First-principles data

| formula | space group | case | observed | functional | remark | result |
|---|---|---|---|---|---|---|
| hafnium germanate (HfGeO$_{4}$) | Cmmm | - | HfGeO4 (I41/a): volume = 10.34 Å³/atom (diffraction) | PBE+U | - | volume 11.3 A^3/atom |
| 1T-TaS2 | P-3m1 | - | density = 7.16 g/cm³ (1s, x-ray), a = 3.346, c = 5.859 Å (1T) | PBE+D3(BJ) | - | calculated density 7.327 g cm⁻³; mean nearest-neighbour distance 2.468 Å; length of lattice vector a 3.330 Å; cell length c 5.784 Å; mean Ta-site bond distance (CN = 6) 2.468 Å |
| SnGeSb4Te8 | P2/m | - | - | GGA-PBE | - | volume 31.2 A^3/atom |
| GaAlN$_{2}$ | P3m1 | - | - | GGA-PBE | - | K$_{0}$ 180 GPa |
| BaPb$_{2}$Ti$_{3}$O$_{9}$ | Cmmm | - | - | GGA-PBE | doubtful: it includes the strain energy of another functional's geometry | E$_{form}$ -2.51 eV/atom |
| In3AlP4 | Pmm2 | - | In3AlP4 (alloy, P63mc): band gap = 2.05 eV (nanostructure, 300 K, cathodoluminescence) | HSE06 | - | theoretical band gap 1.63 eV |
| SnHfO4 | Cmmm | - | - | GGA-PBEsol | - | polycrystalline shear modulus in the Voigt-Reuss-Hill approximation 89.58 GPa; Hill-averaged Young's modulus 234.0 GPa |
| CoCuAl$_{2}$ | R3m | (10-10) biaxial strain, ε$_{∥}$ = +3%, ε$_{⊥}$ = 0 | - | GGA-PBE | - | electronic DOS in a window of about ±0.2 eV centered on the Fermi energy 0.774 states/eV per atom; avg. Fermi velocity v$_{F}$ 3.077 10⁵ m/s; near-E$_{F}$ spin polarization -48.08 %; maximum site-projected spin moment 1.241 Bohr magnetons; strain-induced change in total energy 17.34 meV atom⁻¹; mean in-plane stress (negative in compression) 6.558 GPa |
| PbSrHf$_{2}$O$_{6}$ | Fm-3m | - | - | GGA-PBEsol | - | volume 14.0 A^3/atom |
| NiAl2 | Fm-3m | - | - | GGA-PBEsol | - | elastic stiffness constant C$_{44}$ 53.46 GPa; ν$_{VRH}$ 0.300; longitudinal wave velocity of the polycrystalline aggregate 6.806 km/s; S-wave velocity of the polycrystalline material 3.635 km/s; Debye temperature derived from elastic moduli 491.4 K |
| LaPt$_{2}$GeGa | Pmm2 | - | - | PET-MAD-S 1.6 (machine-learned potential) | - | polycrystalline shear modulus in the Voigt-Reuss-Hill approximation 21.12 GPa; Hill-averaged Young's modulus 59.57 GPa |
| GaBNP | P-6m2 | -0.5% biaxial strain in the (0001) plane | - | PBE+D3(BJ) | - | volume 15.3 A^3/atom |
| In$_{2}$Ga$_{2}$Sb$_{3}$P | R3m | uniaxial [11-20] strain of +3% | - | PBE0 | doubtful: it includes the strain energy of another functional's geometry | strain-induced change in total energy 8.518 meV atom⁻¹ |
| cubic double perovskite Ba$_{2}$CdOsO$_{6}$ | - | P = 3 GPa | - | MACE-MPA-0 (machine-learned potential) | - | volume 14.8 A^3/atom |
| antiperovskite ErRh3C | - | - | - | r²SCAN | without LO-TO splitting | highest phonon wavenumber at q = 0 (without LO–TO splitting) 332 cm^-1 |
| beryllium bromide (BeBr$_{2}$) | P3$_{1}$21 | - | BeBr2 (Ibam): highest zone-centre phonon = 585 cm⁻¹ (powder, Raman spectroscopy) | GGA-PBE | without LO-TO splitting | highest phonon wavenumber at q = 0 (without LO–TO splitting) 519 cm^-1 |
| HfZr$_{2}$TiN$_{4}$ | P2/m | (001) plane strained biaxially by +1.2% | - | PET-OMAD-S (machine-learned potential) | - | strain-induced change in total energy 3.589 meV atom⁻¹; mean in-plane stress (negative in compression) 4.332 GPa |
| CeLaTe$_{6}$ | - | free-standing 2D crystal, strained +1% along both in-plane axes | - | r²SCAN | doubtful | WF 5.08 eV |
| Sb$_{4}$Bi$_{3}$Br$_{3}$ | C2/m | - | - | PET-OMat-S (machine-learned potential) | without LO-TO splitting | highest phonon wavenumber at q = 0 (without LO–TO splitting) 155 cm^-1 |
| BaPbZr$_{2}$O$_{6}$ | Amm2 | (001) plane strained biaxially by -2.4% | - | GGA-PBEsol | - | length of lattice vector a 4.058 Å; b lattice parameter 8.156 Å; cell length c 8.598 Å; calculated density 7.269 g cm⁻³; mean nearest-neighbour distance 2.144 Å; shortest bond length from O to its first coordination sphere 1.995 Å |
| cubic potassium zinc fluoride | - | uniaxial [001] strain of -1.5% | - | rSCAN | - | theoretical E$_{g}$^dir 6.621 eV |
| L12 ScPt3 | Pm-3m | - | a = 3.958 Å (ordered Cu3Au type) | GGA-PBE | - | calculated density 16.29 g cm⁻³; mean nearest-neighbour distance 2.832 Å; length of lattice vector a 4.005 Å; mean Pt-site bond distance (CN = 12) 2.832 Å |
| RbNaLi$_{2}$O$_{2}$ | Pmn2$_{1}$ | uniaxial [001] strain of -1.2% | - | GGA-PBEsol | - | volume 15.5 A^3/atom |
| Cs2LiSbI6 | Fm-3m | +0.75% biaxial strain in the (001) plane | - | GGA-PBEsol | without LO-TO splitting | highest phonon wavenumber at q = 0 (without LO–TO splitting) 215 cm^-1 |